First-principles data

SevenNet-0 (machine-learned potential) gives SrCaTa$_2$O$_6$ (Amm2, #38) a bulk modulus of 129 GPa. PET-MAD-S 1.6 (machine-learned potential) predicts that HfTiNb$_2$N$_4$ (Pmm2, #25) has a lowest optical phonon at the zone centre (negative if imaginary) of -115.7 cm⁻¹. MACE-MPA-0 (machine-learned potential) predicts that Li$_2$NiAs$_2$ (Cmcm, #63) has a volume of 17.1 Å³ per atom. GGA-PBEsol predicts that NaAuSe (P63/mmc) (remark: doubtful: the cell is unstable against strain in DFT) has an elastic constant C11 of 67.99 GPa, an elastic constant C12 of 134.1 GPa, an elastic constant C13 of 14.76 GPa, an elastic constant C33 of 30.68 GPa and an elastic constant C44 of 8.06 GPa. When unstrained Ba2CuTeO6 (I4/m) is measured, the volume is 13.50 Å³/atom (diffraction). GGA-PBEsol predicts that Ba2CuTeO6 (I4/mmm, tetragonal) (+2% biaxial strain in the (110) plane) has a volume of 13.6 Å³ per atom. r²SCAN gives In2Ga2SeTe3 (Fmm2) (+3% biaxial strain in the (100) plane) an electron effective mass of 0.21 electron masses. PBE+D3(BJ) gives ZrS$_2$ (P$\bar{3}$m1, #164) a volume of 21.8 Å³ per atom. PBE0@PBE predicts that ZnSiO$_3$ (C2/m, #12) (at 6 GPa) has a theoretical smallest direct gap of 5.507 eV. r²SCAN predicts that TiWC (P3m1, #156) has a density of states within about 0.2 eV of the Fermi level of 0.241 states/eV per atom and a mean Fermi velocity of 2.320 10⁵ m/s. SevenNet-l3i5 (machine-learned potential) predicts that GaAl$_2$SbAs$_2$ (I$\bar{4}$m2, #119) has a volume of 26.1 Å³ per atom. GGA-PBE predicts that C11b Ti$_2$Pd has a resistivity times mean free path, ρλ (in the basal plane) of 10.51 10⁻¹⁶ Ω m² and a resistivity times mean free path, ρλ (along c) of 13.71 10⁻¹⁶ Ω m². GGA-PBE gives NiCuAl$_2$ (R3m, #160) (lattice parameters set to NiAgAl$_2$ values) a mean Fermi velocity of 4.907 10⁵ m/s, a Drude plasma energy (mean over directions) of 5.671 eV, a Drude plasma energy (in the basal plane) of 5.482 eV, a Drude plasma energy (along c) of 6.033 eV, a resistivity times mean free path, ρλ (mean over directions) of 10.75 10⁻¹⁶ Ω m² and a resistivity times mean free path, ρλ (in the basal plane) of 10.42 10⁻¹⁶ Ω m². GGA-PBEsol gives a freestanding sheet of NaNbCl$_6$ (-3% in-plane biaxial strain) a mean in-plane stress, positive in tension of -0.465 N/m. r²SCAN predicts that a sheet of GeSe (+1% biaxial strain in its plane) has an electron affinity of 3.29 eV. Stillinger-Weber (force field) predicts that HgZn$_3$S$_4$ (P$\bar{4}$m2, #115) ((001) biaxial strain, ε$_∥$ = +2.4%, ε$_⊥$ = 0) has an energy relative to the unstrained cell of 12.45 meV/atom and a mean in-plane stress, positive in tension of 3.839 GPa. AM05 predicts that a sheet of TaSnSe4 has a work function of 5.31 eV.